Computed values

| crystal | symmetry | case | lab value | theory | remark | result |
|---|---|---|---|---|---|---|
| MoN | P6$_3$/mmc, #194 | -0.8% (0001) biaxial strain | - | PET-OMAD-S (machine-learned potential) | - | energy difference ΔE with respect to the unstrained lattice 2.352 meV per atom; mean in-plane stress σ$_∥$ (positive = tensile) -4.865 GPa |
| In2PAs | P-4m2 | - | - | DFT-PBE | doubtful: the k-mesh, or the interpolation on it, may be too coarse; without LO-TO splitting | maximum zone-center phonon frequency (no LO-TO splitting) 277 1/cm |
| Ir$_2$TiZn | Fm-3m, #225 | -2.4% (111) biaxial strain | - | DFT (LDA) | - | cell volume per atom 13.3 Å^3/atom |
| rhombohedral Sb | - | - | volume = 30.14 Å³/atom (diffraction) | PW91 | - | cell volume per atom 32.1 Å^3/atom |
| zincblende InN | - | -0.8% (001) biaxial strain | - | DFT-PBEsol | - | energy difference ΔE with respect to the unstrained lattice 0.933 meV per atom; mean in-plane stress σ$_∥$ (positive = tensile) -1.084 GPa |
| GaS$_2$Tl | P-6m2, #187 | - | GaS2Tl (C2/c): band gap = 2.45 eV (direct) | DFT-HSE06 | - | calculated bandgap 1.01 eV |
| CuGaS$_2$ | P4/mmm, #123 | uniaxially strained by +1% along [001] | unstrained CuGaS2 (chalcopyrite, I-42d): highest zone-centre phonon = 372 cm⁻¹ (Raman spectroscopy) | CHGNet 0.3.0 (machine-learned potential) | without LO-TO splitting | maximum zone-center phonon frequency (no LO-TO splitting) 185 1/cm |
| ZnMgGa2Ge2 | P3m1 | - | - | PET-OMat-S (machine-learned potential) | - | lowest zone-centre optic mode frequency (negative when imaginary) 60.44 1/cm |